{"formula": "AsS", "sg": "C2/c", "case": "at 4.5 GPa", "xc": "r2SCAN", "calculated lowest direct bandgap [eV]": 1.298}
{"formula": "GeO8Si2Sn", "sg": "#6", "xc": "LAK", "calculated lowest direct bandgap [eV]": 3.538}
{"formula": "BiSeBr", "sg": "P63mc", "xc": "GW (G₀W₀@LDA)", "calculated lowest direct bandgap [eV]": 1.892, "experimental value": "BiSeBr (Pnma): smallest direct gap = 1.54 eV (film, room-temperature photoluminescence peak)"}
{"formula": "inverse spinel Mg2TiO4", "sg": "Imma", "case": "+3% biaxial strain in the (001) plane", "xc": "B3LYP", "calculated lowest direct bandgap [eV]": 4.572}
{"formula": "trirutile-type magnesium tantalate", "case": "-4.5% biaxial strain in the (001) plane, other dimensions held", "xc": "HSE06", "calculated lowest direct bandgap [eV]": 4.917, "harmonic average of the effective mass of holes over crystal directions [m_e]": 1.613, "strain energy per atom [meV/atom]": 69.93, "mean in-plane normal stress in the tension-positive convention [GPa]": -24.28, "experimental value": "unstrained MgTa2O6 (P42/mnm): band gap = 4.28 eV (absorption edge in optical transmission)"}
{"formula": "cubic perovskite cesium lead tribromide", "case": "+0.5% uniaxial strain along [110]", "xc": "PBEsol", "calculated lowest direct bandgap [eV]": 1.370}
{"formula": "BiO3Sc", "sg": "#12", "xc": "DD-RSH-CAM", "calculated lowest direct bandgap [eV]": 4.694}
{"formula": "barium zincate", "sg": "#152", "case": "-2.4% biaxial strain in the (10-10) plane", "xc": "DSH", "calculated lowest direct bandgap [eV]": 5.252}